DFT (LDA) run on 1T-SnSe2 (space group P-3m1) finished: theoretical bandgap = 0.20 eV [experimental value: band gap 1.0 eV (1T layered hexagonal (trigonal), optical absorption)]
r²SCAN+D3(BJ) run on HfZrS2Te2 (space group Pm), As substituting for S (site 2 of 4), 25% As finished: lattice parameter along the a axis = 6.574 Å, unit-cell edge length b = 3.755 Å, lattice constant c = 13.06 Å, avg. dopant–NN distance (3 neighbors) = 2.616 Å, volumetric strain based on volume per atom = -0.744 %
DFT-PBEsol run on Cs₂PbCdBr₃Cl₃ (space group Pmmm, no. 47) finished: conduction-band effective mass = 0.33 m_0
DFT-PBE run on GaAlNAs (space group R3m), neutral Al vacancy, 28-atom cell, from the pure elements finished: formation energy E_f = 0.43 eV
MACE-MPA-0 (machine-learned potential) run on IrPtGeSi (space group Pmn21) finished: bulk elastic modulus = 192 GPa
PW91 run on Li3InGa (space group R3m) finished: mean density of states in a window of roughly ±0.4 eV centred on EF = 0.195 states/eV per atom
optB88-vdW run on TaMo₃S₆Se₂ (space group Pm, no. 6), neutral V_S (site 5 of 6), 24-atom cell finished: mean density of states in a window of roughly ±0.4 eV centred on EF = 0.355 states/eV per atom
DFT-PBE run on gamma-TeO₂ (0 1 0) surface, 7.7 Å film finished: ionization potential (IP) = 5.86 eV
revTPSS run on ordered As₂Se₁.₅S₁.₅, freestanding sheet (remark: doubtful) finished: CBM depth below vacuum = 3.61 eV
AM05 run on InN (space group F-43m), (110) surface, 16.1 Å film finished: CBM depth below vacuum = 4.78 eV [experimental value: InN (P63mc): electron affinity 5.8 eV]
SevenNet-l3i5 (machine-learned potential) run on cesium gold oxide (CsAuO) (space group I4/mmm, no. 139) finished: VRH shear modulus G = 8.15 GPa, VRH-averaged elastic modulus E = 21.88 GPa, C11 = 37.84 GPa, C12 = 14.10 GPa, C13 = 15.64 GPa, C33 = 40.94 GPa
DFT-PBEsol run on HfC (space group P63/mmc), (0001) surface, 9.3 Å film finished: CBM depth below vacuum = 3.71 eV
WC run on HfMoSi (space group Pnma), (001) surface, 8.1 Å film finished: mean density of states in a window of roughly ±0.2 eV centred on EF = 0.611 states/eV per atom
PW91 run on Ta-W-Mo compound TaWMo, film with its surfaces parallel to the (010) planes, about 14 Å thick (on the ordered crystal's own axes), with Re for the outermost Mo finished: electron work function = 4.70 eV
DFT-PBEsol run on Heusler FeCo₂Si, neutral Fe_Si, 32-atom cell (remark: doubtful) finished: total spin moment ms of the cell = 43.56 μ_B
DFT-r2SCAN run on Ge₄Si₃C (112̄0) surface (space group P3m1, no. 156), 9.4 Å film (remark: doubtful: the gap is so narrow that the bands may be crossed or inverted) finished: theoretical direct gap Eg,dir = 0.275 eV
DFT-PBEsol run on hafnium molybdenum silicide (HfMo₂Si₆) (space group C222, no. 21), (0 0 1)-oriented surface, 19.5 Å film finished: specific surface energy = 2.26 J/m2
DFT-PBEsol run on PbGeO₃ (space group C2/m, no. 12) finished: lattice parameter along the a axis = 13.51 Å, unit-cell edge length b = 3.041 Å, lattice constant c = 7.413 Å
AM05 run on TiNbRu2 (space group P4/mmm), (110) surface, 6.5 Å film (remark: doubtful: it includes the strain energy of another functional's geometry) finished: specific surface energy = 2.67 J/m2
DFT (LDA) run on θ-TaN (112̄0) surface (space group P6̄m2, no. 187), 8.8 Å film finished: electron work function = 4.66 eV [experimental value: TaN (phase not stated): work function 4.3 eV (film, approximate, gate metal)]
DFT-r2SCAN run on Cs2PdHgI6 (space group I4/mmm), neutral Hg vacancy, 40-atom cell, from the pure elements (remark: doubtful: it includes the strain energy of another functional's geometry) finished: formation energy E_f = 1.74 eV
DFT-PBE run on Al4AsPSb2 (space group Cm) finished: volumetric mass density = 3.666 g/cm3, mean distance to the closest neighbouring atom = 2.498 Å, lattice parameter along the a axis = 13.85 Å, unit-cell edge length b = 4.187 Å, lattice constant c = 7.258 Å, ∠(a, c) of the conventional cell = 100.1 degrees
rev-vdW-DF2 run on ScInN2 (space group P4/mmm), (110) surface, 9.1 Å film finished: electron work function = 4.07 eV
DFT (LDA) run on BeGeAs2 (space group R3m), (11-20) surface, 3.8 Å film finished: ionization potential (IP) = 5.52 eV
WC run on platinum silicide (Pt₂Si) (space group Pnma, no. 62), (0 1 0)-oriented surface, 3.6 Å film finished: specific surface energy = 1.85 J/m2
DFT-PBEsol run on rocksalt LiI (0 0 1) surface, 14.8 Å film finished: ionization potential (IP) = 5.99 eV [experimental value: LiI (Fm-3m): ionisation energy 7.3 eV (photoemission threshold)]
rev-vdW-DF2 run on Ir-Cu-Al compound IrCuAl₂ (space group Cmme, no. 67), (1 1 0)-oriented surface, 4.3 Å film finished: electron work function = 4.97 eV
PET-OMat-S (machine-learned potential) run on AlB3P2As2 (space group R3m), neutral Al-on-As antisite (4-fold site), 32-atom cell, from the pure elements finished: formation energy E_f = 1.84 eV
LDA+U run on delafossite AgCrO2 (space group R-3m), Hg substituting for Ag, 1 in 7 (remark: not the ground state) finished: total spin moment ms of the cell = 20 μ_B, highest spin moment of any atom = 2.918 μ_B
r²SCAN+D4 run on Ag-Al compound AgAl (space group R3̄m, no. 166), neutral Agᵢ, 32-atom cell finished: mean density of states in a window of roughly ±0.4 eV centred on EF = 0.297 states/eV per atom
BLYP run on Au, film with its surfaces parallel to the (111) planes, about 12 Å thick finished: mean density of states in a window of roughly ±0.2 eV centred on EF = 0.297 states/eV per atom
r²SCAN+rVV10 run on TiAu2 (space group I4/mmm), Ta substituting for Ti, 20% Ta finished: mean density of states in a window of roughly ±0.4 eV centred on EF = 0.491 states/eV per atom, spin polarization near the Fermi level = 42.31 %, total spin moment ms of the cell = 2.991 μ_B, highest spin moment of any atom = 0.596 μ_B